Simulation summary

compound; space group; system; theory; cell volume per atom [Å³ per atom]; lab value
Y4In2O; I4/mmm; -; LDA; 24; -
Li₂MgCdBi₂; No. 115; -; SG4; 26; -
MgAg₂SnTe₄; No. 82; -1.2% uniaxial strain along [100]; PBEsol; 33; -
Li₂CdSnS₄; No. 121; -; PET-OMAD-S (machine-learned potential); 22; Li2CdSnS4 (Pmn21): volume 22.48 Å³/atom (296 K, diffraction)
TaNiCo₃Cu; No. 160; -; r²SCAN; 12; -
cubic perovskite strontium metasilicate; -; -2.4% uniaxial strain along [110]; LDA; 9; unstrained SrSiO3 (C2/c): volume 14.92 Å³/atom (293 K, diffraction)
cubic zinc telluride; -; -1.5% biaxial strain in the (001) plane; PBEsol; 28; unstrained ZnTe (F-43m): volume 28.22 Å³/atom (diffraction)
Y₅C; No. 166; -; rVV10; 28; -